| Formula | Space group | System | measured | Theory | Remark | Result |
|---|---|---|---|---|---|---|
| LaZrRe4 | #164 | - | - | DFT-PBE | - | density 14.37 g/cm³; energy above competing phases 115 meV/atom; cohesive energy 7.06 eV/atom; states at Fermi level 1.02 per eV per atom |
| TlAsSe2 | #1 | hydrogen in an interstitial position | - | r²SCAN, against HSE06's band edges | - | defect's donor level, below the conduction-band bottom 1.06 eV; interstitial hydrogen's acceptor level above the valence-band top 0.80 eV; defect's deepest level, from the nearer band edge 0.80 eV |
| GaSe, doped with 10^19 cm⁻³ Zn, grown at 900 °C with anion share 1 and 10^0 bar of hydrogen, annealed at 600 °C | - | - | - | VASP (PBEsol with hybrid band edges) | - | log10 of the holes per cm³ 16.40; log10 of the compensating charge per cm³ 18.24; supersaturation 0.346 eV |
| BN: monolayer hexagonal BN with 2 C and 2 O added, structure ba3880 | - | - | - | Our DFT code (PBEsol) | - | energy from the start 0.65 eV |
| SnS, doped with 10^18.8 cm⁻³ Na, grown at 400 °C with anion share 1 | - | - | - | Our DFT code (r²SCAN) | an upper limit | log10 of the compensating charge per cm³ 12 |
| Mg2Zr3 | P-3m1 | - | - | BEEF-vdW | - | formation energy 0.04 eV per atom |
| silicon containing 10^18.8 gallium atoms per cm³ as grown in a 10^−0.5 bar hydrogen ambient at 1200 °C | - | - | - | HSE (25% exact exchange in Si, 33% in Ge) defect energies in mass action | - | log10 of the holes per cm³ 18.59; log10 of the solubility per cm³ 20.06; supersaturation -0.588 eV |
| Si: silicon with 1 B and 1 P added, and 4 Si removed, structure a7f9a9 | - | - | - | Our DFT code (PBEsol) | - | energy from the start -0.58 eV |
| CdZnSiS4 | #82 | ion: Mn2+, site: Zn | - | a hybrid's calculation of manganese's light (HSE06 ΔSCF on r²SCAN+U's structure, scaled to measurement) | - | energy of Mn²⁺'s emission 1.90 eV |
| gillespite-type CaCrSi4O10 | - | - | volume 12.86 Å³/atom (diffraction) | r²SCAN+U | - | volume 12.9 Å³ per atom |
| ilmenite TiSnO3 | - | - | - | vdW-DF-cx | - | volume 15.2 Å³ per atom |
| Cu3Ga | #59 | - | - | DFT-r2SCAN | - | magnetic moment 0.00 μB per atom |
| MgGa2GeO6 | #146 | - | - | r²SCAN+rVV10 | - | formation energy -2.24 eV per atom |
| NaSbF6 | #225 | - | - | DD-r²SCANH with spin-orbit coupling | - | calculated band gap 13.09 eV |
| K4ZnP2 | #166 | - | - | DFT-r2SCAN | - | calculated band gap 1.34 eV |
| Hf2Ni2Sn | #136 | - | - | DFT-r2SCAN | - | magnetic moment 0.00 μB per atom |